{"compound": "kesterite Cu2ZnGeTe4", "method": "r2SCAN+D3(BJ)-ATM", "cell volume per atom [Å3/atom]": 26.8}
{"compound": "Mg2AuGaSe4", "space_group": "I-42m", "system": "under 4 GPa", "method": "PET-OMat-S+D3(BJ) (machine-learned potential)", "cell volume per atom [Å3/atom]": 23.6}
{"compound": "IrRhZnAl", "space_group": "F-43m", "system": "-1.6% biaxial strain in the (110) plane", "method": "optB88-vdW", "cell volume per atom [Å3/atom]": 13.5}
{"compound": "Ca3MgSe4", "space_group": "Pm-3m", "method": "DFT-PBEsol", "cell volume per atom [Å3/atom]": 24.2}
{"compound": "Mg3ZnO4", "space_group": "Cmmm", "system": "under 8 GPa", "method": "MS-B86bl", "cell volume per atom [Å3/atom]": 9.3}
{"compound": "Ir4Mg3In5", "space_group": "P-43m", "method": "DFT (LDA)", "cell volume per atom [Å3/atom]": 20.0}
{"compound": "BaSrCo2Ga2Sn4", "space_group": "Amm2", "method": "PET-OMat-S (machine-learned potential)", "cell volume per atom [Å3/atom]": 23.9}
{"compound": "AlGaS2Te", "space_group": "Cc", "method": "PET-OMAD-S (machine-learned potential)", "cell volume per atom [Å3/atom]": 25.0}
{"compound": "Ag2CdI4", "space_group": "P-42m", "method": "PET-OMat-S (machine-learned potential)", "cell volume per atom [Å3/atom]": 40.1}
{"compound": "GaAlWO6", "space_group": "P-31c", "method": "r2SCAN+D3(BJ)", "cell volume per atom [Å3/atom]": 9.8}
{"compound": "SrPt3Ag2", "space_group": "P6/mmm", "method": "AM05", "cell volume per atom [Å3/atom]": 19.0}
{"compound": "wurtzite indium nitride", "space_group": "P6_3mc", "system": "-3% (10-10) biaxial strain", "method": "GFN1-xTB (tight binding)", "cell volume per atom [Å3/atom]": 16.9, "experiment": "unstrained InN (P63mc): volume = 15.39 Å³/atom (diffraction)"}
{"compound": "AuPt", "space_group": "P-6m2", "method": "HSE12s", "cell volume per atom [Å3/atom]": 20.3}
{"compound": "PbGe8C", "space_group": "R3m", "method": "DFT (LDA)", "cell volume per atom [Å3/atom]": 21.9}
{"compound": "SrPt2ZnIn", "space_group": "I-4m2", "method": "r2SCAN+SOC", "cell volume per atom [Å3/atom]": 21.3}
{"compound": "PtZn3", "space_group": "P4/mmm", "method": "DFT-HSE06", "cell volume per atom [Å3/atom]": 14.8}